1. LaFe₄Sb₁₂ (space group No. 204): r²SCAN lattice constant a 9.173 Å; vs measured: a = 9.139 Å
2. A15 Nb3Ge (space group Pm-3n): HSE06+D3 lattice constant a 5.047 Å; vs measured: a = 5.174 Å (β-W, arc-melted, annealed)
3. Ca2N (space group R-3m): B3LYP lattice constant a 3.620 Å, lattice constant c 19.397 Å; vs measured: a = 3.638 Å (anti-CdCl2 type)
4. Ba₂ZnSi₂O₇ (space group No. 15): HSE06+D3 lattice constant a 8.371 Å, lattice constant b 10.628 Å, lattice constant c 8.391 Å, cell angle β 111.29 degrees